compound  symmetry  system  expt.  functional  calculated band gap Eg [eV]
chalcopyrite BeGeN2  -  +1.6% biaxial strain in (100), no Poisson relaxation  unstrained BeGeN2 (Pmc21): band gap 4.9 eV (powder, diffuse reflectance)  DFT-r2SCAN  3.65
RbAuC2  P4/mmm  -  -  WC  1.99